Calculations on orthorhombic Y4CBiSb in Cmcm, orthorhombic with mBEEF (remark: doubtful: it includes the strain energy of another functional's geometry) yield an energy of mixing ΔE_mix (reference states: Y4CSb2 and Y4CBi2, both in space group I4/mmm) of 2.224 meV per atom.

When LiCN (Pnma) is measured, the volume is 17.69 Å³/atom (diffraction). Calculations on orthorhombic LiCN in Pnma, orthorhombic with PET-OMat-S+D3(BJ) (machine-learned potential) yield an atomic volume of 15.5 A^3/atom.

Calculations on orthorhombic La2Pd2Si3Ge in Amm2, orthorhombic with PET-OMat-S (machine-learned potential) yield a compression modulus of 97 GPa.

With DD-r2SCANH, we obtain for neutral Rh_i in cubic zirconium rhodium arsenide ZrRhAs in F-43m, cubic (24-atom host supercell) a cell spin magnetic moment of 1 Bohr magnetons and a highest spin magnetic moment among all atomic sites of 0.553 Bohr magnetons.

Calculations on neutral v_F in trigonal rubidium technetium fluoride Rb2TcF6 in P-3m1, trigonal (27-atom host supercell) with N12 (remark: doubtful: the average over energy may be far from the value at the Fermi level itself, and can even change the other way) yield an average DOS within approximately ±0.4 eV of the Fermi level of 0.963 states/eV per atom.

Calculations on tetragonal LaCrCl2F4 in I4/mmm, tetragonal with r2SCAN+rVV10 yield a computed electronic band gap of 2.54 eV.

With r2SCAN+D3(BJ), we obtain for Pb_Ta in 1T-TaS2 in P-3m1, trigonal (1 of 18 replaced) (remark: doubtful: the cells may differ in a second way, such as a distortion that only some of them made, so their differences needn't come from the stated change) an average DOS within approximately ±0.4 eV of the Fermi level of 0.408 states/eV per atom.

Calculations on tetragonal lanthanum gold oxide LaAuO in P4/nmm, tetragonal with MACE-MPA-0+D3(BJ) (machine-learned potential) (remark: without LO-TO splitting) yield a highest optical phonon frequency at Γ of 459 cm-1.

As measured, Cu3Sn (Cmcm) has a volume of 14.29 Å³/atom (293 K, diffraction). Calculations on Cu3Sn in Pm-3m with PBEsol yield an atomic volume of 13.8 A^3/atom.

Calculations on Cu substituting for Pd (4-fold site) in Sr2Pd3ZnSi4 in C222 (1 in 9) with PBEsol yield an average DOS within approximately ±0.4 eV of the Fermi level of 0.394 states/eV per atom.

With PBEsol, we obtain for the (010) orthorhombic tantalum niobium phosphide Ta2NbP surface in Cmcm, orthorhombic (d_slab = 4.8 Å) a work function Φ of 4.38 eV.

With r2SCAN, we obtain for Pb_Si in tetragonal hafnium silicide Hf3Si2 in P4/mbm, tetragonal (1 of 12 replaced) an average DOS within approximately ±0.4 eV of the Fermi level of 0.614 states/eV per atom.